Simulation summary

Within r2SCAN+rVV10, tetragonal Zn4As2Se (#137) is found to have a heat of formation of -0.4 eV atom⁻¹.
Within r2SCAN, the (10-11) facet of trigonal Hf2Nb2Mn6GaAl (#164) is found to have a surface energy γ of 2.2 J m-2.
Co4NiRh (P-6) was studied in r2SCAN, where its net magnetic moment μ equals 1.5 μB per atom.
monoclinic Sc9B (#12) was studied in r2SCAN, where its ρ equals 3.04 g/cm3, its ΔE vs. competing phases equals 34 meV per atom, its cohesive energy of the solid equals 4.35 eV atom⁻¹ and its Fermi-level density of states equals 0.73 per eV per atom.
monoclinic Zn3Au10F8 (#10) (spin polarization neglected) was studied in r2SCAN, where its ρ equals 12.54 g/cm3, its cohesive energy of the solid equals 3.40 eV atom⁻¹ and its Fermi-level density of states equals 0.137 per eV per atom.
Within r2SCAN, orthorhombic SrSn2Se5 (#33) is found to have a net magnetic moment μ of 0.0 μB per atom.
The (10-1) facet of monoclinic Nd2AlMoO6 (#14) was studied in r2SCAN, where its surface energy γ equals 1.6 J m-2.
Within PBEsol+DMFT at 600 K with a fixed double counting, WMn3Al4Si4 (C2) is found to have a percentage of magnetic-ion-derived states at the poorer edge of the DMFT gap E_g, reported as 0 if E_g is zero or set by a wide band of 0.00 %.
Within r2SCAN+rVV10, triclinic Bi7CoAl4O18 (#1) is found to have a net magnetic moment μ of 0.0 μB per atom.
Within r2SCAN+U+rVV10, monoclinic CoSn2O2F3 (#14) is found to have a highest magnetic moment on any atom of 2.63 Bohr magnetons, a μ_0M_s of 0.00 T and an E(lowest non-FM order) − E(FM) of -10 meV per magnetic atom.
Measurements on CuInS2 (I-42d) find a formation enthalpy of -222 kJ/mol (give or take 0.034, from 902 to 1,110 K, by Knudsen-cell mass spectrometry). Within r2SCAN, CuAu-ordered copper indium sulfide is found to have a heat of formation of -0.6 eV atom⁻¹.
Within r2SCAN+rVV10, triclinic NbSn2Bi (#2) is found to have a ρ of 8.97 g/cm3, a ΔE vs. competing phases of 42 meV per atom, a cohesive energy of the solid of 4.14 eV atom⁻¹ and a Fermi-level density of states of 0.41 per eV per atom.
orthorhombic SrSn (#63) was studied in r2SCAN, where its net magnetic moment μ equals 0.0 μB per atom.
tetragonal Zr3Co2Pd2In2Sb (#119) was studied in BEEF-vdW, where its atomic volume equals 20 Å³/atom.
Within r2SCAN, monoclinic RbInGeCl6 (#14) is found to have a heat of formation of -1.4 eV atom⁻¹.
tetragonal NdNiO2 (#123) was studied in r2SCAN, where its shear modulus μ equals 82 GPa and its elastic modulus (E) equals 211 GPa.
The (110) facet of tetragonal Co5Al4Si (#123) was studied in r2SCAN, where its electron work function equals 5.0 eV.
hexagonal MnIn2GaO6 (#187) was studied in r2SCAN+U, where its shear modulus μ equals 75 GPa and its elastic modulus (E) equals 200 GPa.
The (21-30) facet of 2H-barium manganite (#194) was studied in r2SCAN, where its surface energy γ equals 0.9 J m-2.
monoclinic Zn2Sn2As3P (#7) was studied in r2SCAN+rVV10, where its heat of formation equals -0.2 eV atom⁻¹.
tetragonal La2SnO4 (#139) was studied in r2SCAN+rVV10, where its ρ equals 6.77 g/cm3, its ΔE vs. competing phases equals 283 meV per atom, its cohesive energy of the solid equals 6.18 eV atom⁻¹ and its Fermi-level density of states equals 0.28 per eV per atom.
Within r2SCAN+rVV10, hexagonal CoNi2P (#185) is found to have an atomic volume of 11 Å³/atom.
orthorhombic NaNiVF7 (#74) was studied in r2SCAN+U, where its highest magnetic moment on any atom equals 1.74 Bohr magnetons, its μ_0M_s equals 0.08 T and its E(lowest non-FM order) − E(FM) equals -9.5 meV per magnetic atom.
Within r2SCAN+rVV10, tetragonal Zn2SiTe4 (#82) is found to have a bulk elastic modulus of 40 GPa.